WC run on PdAuIn2 (Fm-3m) (remark: doubtful: it includes the strain energy of another functional's geometry) finished: E_f = -0.30 eV/atom
r2SCAN+SOC run on Hf3ZnGa3 (C2/m) finished: N(E) within ~0.4 eV of EF = 0.456 states/eV per atom
r2SCAN+D3(BJ)-ATM run on calcium zinc oxysulfide (CaZnOS) (P63mc), (11-20) slab, t_film = 9.3 Å finished: electron affinity (EA) = 2.08 eV
LDA run on YAu2 (I4/mmm) (remark: doubtful: it includes the strain energy of another functional's geometry) finished: E_f = -0.87 eV/atom; vs observed: formation enthalpy -253.8 kJ/mol (high-temperature direct synthesis calorimetry)
r2SCAN run on MnP-type rhodium germanide (001) surface, t_film = 6.5 Å finished: average nearest-neighbor distance ⟨dNN⟩ = 2.436 Å, extent of the slab's atomic coordinates along the surface normal = 5.380 Å, minimum atomic pair distance r_min = 2.431 Å
PBEsol run on Rh2CuAl8 (C2/m) finished: frequency of the lowest Γ-point optical mode (negative values denote imaginary frequencies) = 94.37 cm^-1
LDA run on ordered Hf0.75Zr0.25N (P-6m2), neutral Hf monovacancy (site 2 of 2), supercell size: 32 atoms finished: N(E) within ~0.4 eV of EF = 0.260 states/eV per atom
PBEsol run on Ca6AuZn5 (Cmmm), (010) surface, 15.3 Å film finished: specific surface energy = 0.77 J m-2